Computed values

crystal	symmetry	observed	method	maximum IR mode intensity [km/mol per formula unit]	summed intensity of all IR-active modes per unit volume [km/mol per Å³]	relative contribution of the strongest band to the total infrared intensity [%]	maximum zone-center phonon frequency without the nonanalytic correction [cm^-1]
GeS	Cmc21	-	r2SCAN+rVV10	378	22.31	40	312
Ag2Al2Te3Se	C2	-	r2SCAN+rVV10	575	7.93	32	344
LiLa3MnO7	P21/m	-	r²SCAN	1397	73.74	13	719
perovskite potassium zinc fluoride	-	highest zone-centre phonon 408 cm⁻¹ (at room temperature, by infrared reflectivity, on a single crystal)	r²SCAN	486	15.53	47	425
TiNiTeO6	P42nm	-	r2SCAN+U	2522	106.56	24	816